When rhombohedral Co3FeSi4 (space group R3, No. 146) is calculated with MACE-MPA-0 (machine-learned potential), the G_VRH is 135.7 GPa, the polycrystalline Young's modulus (Hill) is 342.2 GPa, the C11 is 418.8 GPa, the C12 is 149.0 GPa, the C13 is 147.7 GPa and the C33 is 419.1 GPa.
We ran PW91 on tetragonal TlAlH4 (space group I4/mcm, No. 140) and found that its mean atomic volume is 12.0 Å3/atom.
When tetragonal Zn3S2Se (space group I-4m2, No. 119) (-1.5% biaxial strain in the (001) plane) is calculated with DFT-r2SCAN, the electron band mass is 0.17 m₀.
We ran HSEsol on ottemannite Sn2S3 (+1% biaxial strain in the (010) plane) and found that its calculated band gap E_g is 1.16 eV. As measured, unstrained Sn2S3 (Pnma) has a band gap of 1.15 eV (powder, optical measurement).
When Gd3NiGe2 (space group Pnma) is calculated with PBE+U, the net magnetization is 3.71 μ_B/atom.
When tetragonal Sr2TiSnO6 (space group I4/m, No. 87) (+1% biaxial strain in the (001) plane) is calculated with PET-MAD-S 1.6 (machine-learned potential), the strain energy is 2.321 meV atom⁻¹ and the avg. in-plane stress (+ = tension) is 2.920 GPa.
When orthorhombic Re2S3Te (space group Imm2, No. 44) is calculated with PBE+D3(BJ), the mean atomic volume is 18.5 Å3/atom.
We ran WC on orthorhombic TaTi3Si4 (space group Pmmm, No. 47) and found that its calculated band gap E_g is 0.00 eV.
When ZrO2 (space group Pca21) (+3% biaxial strain in the (100) plane) is calculated with DFT-r2SCAN, the lowest zone-center optical phonon frequency (negative if imaginary) is 113.2 1/cm, the average electronic part of the relative permittivity is 5.087 and the polarization-averaged long-wavelength refractive index is 2.256. In experiments on unstrained ZrO2 (phase not stated), the electronic permittivity is 4.8 (refractive index squared) and the refractive index is 2.13.
When InVO4 (space group Cmmm) (at 15 GPa) is calculated with DFT-PBEsol, the mean atomic volume is 10.5 Å3/atom. When InVO4 (Cmcm) at ambient pressure is measured, the volume is 13.53 Å³/atom (diffraction).
When rhombohedral GaIn6P7 (space group R3m, No. 160) (-0.8% biaxial strain in the (0001) plane) is calculated with DFT-r2SCAN, the calculated band gap E_g is 0.95 eV.
When tetragonal Cd2SSe (space group P-4m2, No. 115) is calculated with PET-MAD-S 1.6 (machine-learned potential), the lowest zone-center optical phonon frequency (negative if imaginary) is 48.11 1/cm.